{"compound": "AlGa2In3Sb6", "space_group": "P3m1, #156", "system": "P3m1 order with 25% unlike pairs", "method": "DFT (PBEsol)", "density [g/cm³]": 5.422, "mean distance to the nearest neighbour [Å]": 2.706, "lattice constant a [Å]": 4.475, "lattice constant c [Å]": 43.84}
{"compound": "MnCdSeTe", "space_group": "R3m, #160", "system": "spins ferromagnetic", "method": "DFT (PBEsol)", "lattice constant a [Å]": 4.362, "lattice constant c [Å]": 21.13, "density [g/cm³]": 5.352, "mean distance to the nearest neighbour [Å]": 2.622}
{"compound": "wurtzite GaN", "system": "+1% uniaxial strain along [11-20]", "experiment": "unstrained GaN (P63mc): highest zone-centre phonon 692 cm⁻¹ (300 K, inelastic x-ray scattering)", "method": "Tersoff (force field)", "remark": "without LO-TO splitting", "highest zone-center phonon [cm-1]": 784}
{"compound": "MoHfN2", "space_group": "P-6m2, #187", "method": "DFT (PBE)", "volume [Å³/atom]": 11}
{"compound": "Ni4PtFe3", "space_group": "P4/mmm, #123", "method": "DFT (PBEsol)", "density of states within about 0.2 eV of the Fermi level [states/eV per atom]": 0.761, "spin polarisation near the Fermi level [%]": -55.15, "largest spin moment on one atom [μB]": 2.795}
{"compound": "GeSiN2O", "space_group": "Cc, #9", "method": "DFT-LDA", "computed smallest direct gap [eV]": 3.749}
{"compound": "ZnPbTe2", "space_group": "I4/mcm, #140", "method": "SCAN", "density of states within about 0.2 eV of the Fermi level [states/eV per atom]": 0.465}
{"compound": "AgTaO3", "space_group": "Pm-3m", "system": "+4.5% biaxial strain in the (001) plane", "method": "DFT (PBE)", "electron effective mass [m_e]": 0.32}